DFT results

When LaPdCuZn (space group R3m) ((11-20) biaxial strain, ε∥ = -3.6%, ε⊥ = 0) is calculated with PET-OMat-S (machine-learned potential), the strain energy is 28.11 meV per atom and the direction-averaged in-plane stress σip (positive for tension) is -6.754 GPa. When AgPt5 (space group C2/m) is calculated with PET-OMat-S (machine-learned potential), the ΔEf is 0.00 eV per atom. We ran HISS+SOC on Ga5BP6 (space group Pmm2) and found that its computed bandgap is 2.03 eV. When 2H-NbS2 (+1% uniaxial deformation along [11-20]) is calculated with r2SCAN+D3(BJ), the computed bandgap is 0.00 eV. In experiments on unstrained NbS2 (P63/mmc), the band gap is 0 eV (a metal, no gap). We ran HSE on ZrIrCuIn (space group F-43m) and found that its lowest Γ-point phonon frequency excluding acoustic modes (imaginary reported as negative) is 83.03 cm⁻¹. When HfTeSe (space group C2/m) (biaxial ε∥ = +1.5%, (100) plane) is calculated with r²SCAN, the computed lowest direct band-gap energy E_dir is 0.526 eV. When Ti6Al2O (space group Fm-3m) is calculated with GGA-PBEsol, the ΔEf is -0.90 eV per atom. We ran HSE on BaCuZn3 (space group I4mm) and found that its computed bandgap is 0.00 eV. When Al3In2NAs4 (space group Imm2) is calculated with GGA-PBEsol, the computed bandgap is 0.00 eV. When rock-salt HfC (space group Fm-3m) (biaxial ε∥ = +1%, (111) plane) is calculated with HSE, the lowest Γ-point phonon frequency excluding acoustic modes (imaginary reported as negative) is 399.9 cm⁻¹. When LuCo2Ge2 (space group I4/mmm) (uniaxial [001] strain of +3%, laterally clamped) is calculated with HSE (remark: without LO-TO splitting), the highest Γ-point phonon frequency is 315 cm⁻¹. When Ta5Zn (space group P-62m) is calculated with GGA-PBEsol, the ΔEf is 0.23 eV per atom.